DFT results

antimony(III) telluride [R-3m], sheet, 2L | r²SCAN+rVV10 | EA 4.20 eV
vanadium dioxide(R), (100) face, t<sub>film</sub> = 11.5 Å | PBE+U | magnetic moment per atom 0.33 μ_B/atom
Sn2Ge2TeSe3, sheet | RPBE (remark: doubtful) | EA 3.27 eV
HfSnSe<sub>4</sub> [C2/m], sheet, 2L | HSE06@PBE | computed direct gap E<sub>g</sub>,dir 1.707 eV
V<sub>2</sub>WTi(110) surface [Fm-3m], t<sub>film</sub> = 6.5 Å | DFT (PBEsol) | work function 4.75 eV
palladium ditelluride(10-10) surface [P-3m1], t<sub>film</sub> = 17.5 Å | DFT (PBE) | near-Fermi-level density of states (DOS, window half-width ≈ 0.2 eV) 0.441 states/eV per atom
NiFe [P-6m2] | DFT (PBEsol) | magnetic moment per atom 1.52 μ_B/atom [observed: NiFe (alloy, Fm-3m): saturation moment per atom 1.64 μB (magnetic induction)]
Zn<sub>2</sub>SSe [R3m], neutral Zn-site vacancy (next to 4 S), supercell of 32 atoms | DFT-LDA (remark: doubtful: the moment doesn't fit the electron count, so bands are partly filled on this k-mesh) | net μ<sub>spin</sub> per cell 0.934 Bohr magnetons | max. atomic spin moment m<sub>s</sub> 0.170 Bohr magnetons
orthorhombic nickel germanide | DFT (PBEsol) | average volume per atom 13.1 A^3/atom [observed: volume 13.40 Å³/atom (diffraction)]
MoSSe [P-6m2], neutral Se-site vacancy, relative to the pure elements, supercell of 24 atoms | DFT-LDA (remark: doubtful: it includes the strain energy of another functional's geometry) | E<sub>form</sub> 3.07 eV
AgSbBr<sub>4</sub> [P2/m], sheet, 3L | DFT-LDA | EA 5.00 eV
Li<sub>2</sub>AuGa(110) surface [F-43m], t<sub>film</sub> = 10.9 Å | PBE+rVV10L | near-Fermi-level density of states (DOS, window half-width ≈ 0.2 eV) 0.358 states/eV per atom
La<sub>3</sub>AgAu<sub>3</sub>Sn<sub>4</sub> [Cm] | PET-MAD-S 1.6 (machine-learned potential) | shear modulus (VRH average) 31.10 GPa | Young's modulus E in the Hill approximation 80.92 GPa | maximum zone-centre vibrational frequency of the computational cell 169.2 1/cm | La<sub>3</sub>Ag<sub>4</sub>Sn<sub>4</sub>–La<sub>3</sub>Au<sub>4</sub>Sn<sub>4</sub> mixing energy (C2/m endmembers as reference) -5.771 meV atom⁻¹
In<sub>2</sub>GaSbAs<sub>2</sub>(11-20) surface [P3m1], t<sub>film</sub> = 8.6 Å | PW91 | EA 3.81 eV
Mg4AsBr3Cl2 [P-62m, No. 189], point defect Cu_Mg (next to 2 As and 3 Br), 6.25% Cu | r2SCAN meta-GGA (remark: doubtful: the cell's symmetry or starting geometry may have kept it from a lower structure) | doped-site bond distance d<sub>avg</sub>, averaged over the 5 nearest neighbours 2.821 angstrom | ΔV/V (per-atom volumes) 0.967 %
Sn<sub>2</sub>PtS<sub>3</sub>Se<sub>3</sub> [Cm], sheet, 2L | DFT (PBE) (remark: doubtful) | EA 4.92 eV